SevenNet-0 (machine-learned potential) predicts that Mg3 S1 Se1 Te1 (Cm, monoclinic) (remark: without LO-TO splitting) has a top zone-centre optical mode of 305 1/cm.

DFT (PBEsol) predicts that O2 Rb1 Sc1 (P6<sub>3</sub>/mmc, hexagonal) (remark: doubtful) has a mean clamped-ion dielectric constant of 4.153 and a n<sub>∞</sub> (orientational average) of 2.038.

PET-OMAD-S (machine-learned potential) predicts that Mg1 O1 (P4<sub>2</sub>/mnm, tetragonal) ([110] axis strained uniaxially by -1.5%) has a volume of 12.4 A^3/atom. In experiments on unstrained Mg1 O1 (Fm-3m), the volume is 9.34 Å³/atom (300 K, diffraction).

MS-PBEl gives Nb2Ga (I4/mmm) an electronic density of states near the Fermi level (within about 0.2 eV) of 0.966 states/eV per atom and a mean carrier speed at the Fermi energy of 2.833 10⁵ m/s.

HSEsol gives Ca10MgCd (I4/mmm) a volume of 38.0 A^3/atom.

AM05+SOC predicts that Co1 Li3 O4 (Cmmm, orthorhombic) (at the lattice parameters of Li<sub>3</sub>IrO<sub>4</sub>) (remark: doubtful: the gap is so narrow that the bands may be crossed or inverted) has a theoretical energy gap of 0.14 eV.

hybrid DFT (HSE06) gives Lu2RuNi3 (R-3m) a volume of 15.1 A^3/atom.

DFT (r2SCAN) predicts that Ag2 Al1 Cu1 (Pmmm, orthorhombic) has a volume of 15.2 A^3/atom.

PET-OMat-S+D3(BJ) (machine-learned potential) gives Cs2PtSSe (Imm2) a volume of 30.1 A^3/atom.

DFT (r2SCAN) gives Ag1 Sc1 Te2 (P-3m1, trigonal) a mass density of 6.386 g/cc, a ⟨d<sub>NN</sub>⟩ of 2.968 Å, an a-axis lattice constant of 4.214 Å, a unit cell dimension c of 6.900 Å and a mean Te-site bond distance (CN = 6) of 2.983 Å.

hybrid DFT (HSE06) gives Ca1 H4 Mg3 N4 (P2, monoclinic) a min. optical phonon freq. at Γ (imag. as negative) of 177.5 1/cm.

hybrid DFT (HSE06) gives Au1 H2 I4 Rb1 (I222, orthorhombic) (at the lattice parameters of RbAgH<sub>2</sub>I<sub>4</sub>) a theoretical energy gap of 3.20 eV.

DFT (PBEsol) gives Ag1 Ni4 Zr1 (F-43m, cubic) (under biaxial strain of +1.2% in the (001) plane) an electronic density of states near the Fermi level (within about 0.2 eV) of 0.701 states/eV per atom, a free-carrier plasma energy averaged over all directions of 3.501 eV, a basal-plane Drude plasma energy ħω_p of 3.466 eV, an ω<sub>p</sub> ∥ c of 3.568 eV, a directionally averaged resistivity–mean free path product of 12.51 10⁻¹⁶ Ω m² and an in-plane ρλ product of 12.68 10⁻¹⁶ Ω m².

DFT (r2SCAN) predicts that Au1 Cd1 Cs1 Te2 (Cmme, orthorhombic) has a formation energy from the elements of -0.73 eV/atom.

DFT (PBEsol) predicts that C1 Ca1 Cu1 N1 (P4/nmm, tetragonal) has a min. optical phonon freq. at Γ (imag. as negative) of 127.1 1/cm, an ab-plane electron-phonon resistivity at room temperature of 30.41 micro-ohm cm, a phonon-limited electrical resistivity ρ<sub>c</sub> at room temperature of 37.65 micro-ohm cm, an electron-phonon coupling strength λ of 0.549 and an electronic mean free path ℓ at room temperature of 4.297 nm.

DD-r2SCANH predicts that Sr2MgSb2 (Cmc21) (-1.6% uniaxial strain along [001]) has a theoretical lowest direct bandgap of 1.899 eV.